Simulation summary

## beta-cristobalite-type GeO2 in I-42d
r2SCAN results
stiffness matrix element C33: 53.01 GPa
stiffness matrix element C44: 19.15 GPa
ν (Hill average): 0.225
polycrystalline longitudinal sound velocity: 3.841 km/s
shear sound speed (polycrystalline): 2.289 km/s
Debye temperature from elastic constants: 299.2 K
experimental value: GeO2 (amorphous): Poisson's ratio 0.209 (298 K); GeO2 (rutile, P42/mnm): longitudinal speed of sound 8.56 km/s (298 K), transverse speed of sound 4.9 km/s (298 K); GeO2 (tetragonal, P42/mnm): Debye temperature 870 K

## Na5HF4 in C2/m, -0.5% biaxial strain in the (010) plane
HSE06+BSE results
lowest direct exciton binding energy: 1.929 eV
energy of the lowest optically active exciton: 4.767 eV
index of refraction n at a wavelength of 589 nm accounting for electron-hole attraction: 1.523

## CsUAgS3 in Cmcm
PBEsol results
average DOS within approximately ±0.4 eV of the Fermi level: 0.977 states/eV per atom
spin polarisation near the Fermi level: 98.40 %
highest spin magnetic moment among all atomic sites: 1.828 μB

## WTiO4 in I41md, +1.6% biaxial strain in the (001) plane
MVS results
remark: doubtful: the average over energy may be far from the value at the Fermi level itself, and can even change the other way
average DOS within approximately ±0.4 eV of the Fermi level: 0.483 states/eV per atom

## Zr6GaSi in P-6m2, on the lattice of Ti6GaSi
PBEsol results
spectral reflectance at 589 nm: 61.65 %
real part of the complex refractive index at 589 nm: 3.176
optical extinction coefficient at a wavelength of 589 nm: 3.960
real part of the complex refractive index at 193 nm: 1.465
optical extinction coefficient at a wavelength of 193 nm: 2.417

## Ba2HgSbBi in Cmc21
r2SCAN results
remark: doubtful: the gap is so narrow that the bands may be crossed or inverted
theoretical bandgap energy: 0.08 eV

## Ti3Rh5Al4 in Pmm2, on the lattice of Ti3Co5Al4
r2SCAN results
average DOS within approximately ±0.4 eV of the Fermi level: 0.493 states/eV per atom

## ScP in P-6m2, +3% uniaxial strain along [11-20], other dimensions held
WC results
average DOS within approximately ±0.2 eV of the Fermi level: 0.185 states/eV per atom
mean Fermi velocity ⟨vF⟩: 3.902 10⁵ m/s

## ordered SnSe1.25S0.75 in Pm
HSE06+D3(BJ) results
remark: doubtful
effective mass of electrons: 0.50 m0

## HfVPd10 in C2/m
BEEF-vdW results
remark: doubtful
average volume per atom: 15.8 Å^3/atom

## Rb2GeBr2I2 in I4/mmm
r2SCAN results
Debye temperature from elastic constants: 135.3 K

## cubic Laves phase ScNi2, -1% uniaxial strain along [001]
PET-OMAD-S (machine-learned potential) results
average volume per atom: 13.1 Å^3/atom
experimental value: unstrained ScNi2 (Fd-3m): volume 13.84 Å³/atom (diffraction)

## La2YBiTe2 in Imm2
PBEsol results
enthalpy of formation: -1.37 eV per atom

## Hf3NbCN3 in Amm2, -1% biaxial strain in the (001) plane
HSE06 results
average volume per atom: 11.4 Å^3/atom

## HfMnRhFe in P-42m
PBEsol results
average DOS within approximately ±0.4 eV of the Fermi level: 0.782 states/eV per atom
spin polarisation near the Fermi level: 45.86 %
highest spin magnetic moment among all atomic sites: 3.265 μB

## ordered GaAs0.5P0.5 in Pmc21
GW (G0W0 from HSE06) results
theoretical bandgap energy: 2.02 eV
experimental value: GaAs0.5P0.5 (alloy, F-43m): band gap 2.05 eV